DFT results

formula & symmetry & system & theory & remark & result & measured \\
\hline
ordered Ge$_{1.5}$Si$_{1.5}$N$_4$ & #174 & neutral Si vacancy defect (Vac$_{Si}$), 28-atom cell & GGA-PBEsol & - & mean outward shift of the defect site's first shell of neighbours 0.104 Å; largest shift of a host atom 0.204 Å & - \\
boron nitride & #187 & - & vdW-DF-cx & - & calculated band gap 4.29 eV & optical gap 6.04 eV (deep-UV cryogenic micro-photoluminescence of the exciton) \\
ordered In$_{0.5}$Ga$_{0.5}$Te & #186 & two-dimensional (2D) nanosheet, 1 layer & PBE+D3(BJ) & doubtful & electron affinity 3.87 eV & - \\
GaAl2As2Sb & P3m1 & neutral Al-on-Sb antisite, 24-atom cell, from the pure elements & SevenNet-l3i5 (machine-learned potential) & - & formation energy 1.64 eV & - \\
GaInSbAs & #156 & - & DFT-LDA & - & volume 27.8 Å³/atom & - \\
Zn$_3$HgSe$_2$Te$_2$ & #25 & neutral Zn-on-Hg antisite defect (Zn$_{Hg}$), 32-atom cell & HSE06@PBE & - & calculated widest gap near the Fermi level 1.243 eV; calculated gap between filled and empty levels 1.243 eV & - \\
copper chromium disulfide & #160 & neutral Cu-on-Cr antisite defect (Cu$_{Cr}$), 28-atom cell, from the pure elements & DFT-LDA & doubtful: it includes the strain energy of another functional's geometry & formation energy 1.42 eV & - \\
W$_2$TaN$_3$ & #187 & O dopant on a N site (O$_{N}$) (site 3 of 4), 5.56% O & GGA-PBE & - & density of states within about 0.4 eV of the Fermi level 0.376 states/eV per atom & - \\
GaAlAs2 & P3m1 & (11-20) surface, 8.0 Å film & HSE & - & electron affinity 3.67 eV & - \\
Zr$_4$CN$_3$ & #123 & neutral Zr vacancy defect (Vac$_{Zr}$) (site 2 of 3), under +2.4% of biaxial strain in the (001) plane, 32-atom cell, from the pure elements & DFT-LDA & doubtful & formation energy 5.49 eV & - \\
FeB-type lanthanum monosilicide & - & - & r²SCAN+D3(BJ)-ATM & - & density of states within about 0.4 eV of the Fermi level 0.759 states/eV per atom & - \\
Al$_{10}$MoNb & #149 & neutral Al vacancy defect (Vac$_{Al}$) (site 5 of 5), 36-atom cell, from the pure elements & rev-vdW-DF2 & doubtful: it includes the strain energy of another functional's geometry & formation energy 2.17 eV & - \\
NiSi2 & - & (111) film, about 12 Å thick, with V for the outermost Si & revPBE & - & magnetic moment 0.25 μB/atom & - \\
PbCdRh$_2$Ge$_2$ & #8 & - & GGA-PBE & - & density of states within about 0.4 eV of the Fermi level 0.517 states/eV per atom & - \\
Cd2SSe & Pmn21 & (100) surface, 6.3 Å film & HSE06@PBE & - & calculated band gap 2.43 eV & - \\
TiCs$_2$Cl$_4$Br$_2$ & #44 & - & HSE & - & calculated band gap 2.80 eV & - \\
ordered ZnS$_{0.5}$Se$_{0.5}$ & #8 & (010) facet, 9.7 Å film & GGA-PBEsol & - & calculated band gap 2.07 eV & - \\
TiTaC2 & R-3m & (11-20) surface, 7.7 Å film & GGA-PBEsol & - & work function 4.01 eV & - \\
cuprite cuprous oxide & - & (111) facet, 9.8 Å film & HSEsol & - & calculated smallest direct gap 1.903 eV & bulk Cu2O (cuprite, Pn-3m): band gap 2.17 eV \\
ordered AlSe$_{0.5}$S$_{0.5}$ & - & Sb dopant on a Se site (Sb$_{Se}$) in a sheet, 1 in 9 & PBE+D3(BJ) & doubtful: it includes the strain energy of another functional's geometry & substitution energy 2.88 eV & - \\
MgGeN2 & P3m1 & (11-20) surface, 4.9 Å film & GGA-PBE & - & ionization potential 5.23 eV & - \\
monoclinic cobalt monogermanide & - & (100) facet, 5.6 Å film & r²SCAN & - & density of states within about 0.2 eV of the Fermi level 0.705 states/eV per atom & - \\
PtTiSi$_2$ & #31 & (100) facet, 4.0 Å film & GGA-PBE & - & density of states within about 0.2 eV of the Fermi level 0.606 states/eV per atom & - \\
Al8P3As5 & Cm & Se substituting for As (site 3 of 5), 1 in 10 & GGA-PBEsol & doubtful & net spin moment of the cell 0.000 μB; largest spin moment on one atom 0.000 μB & - \\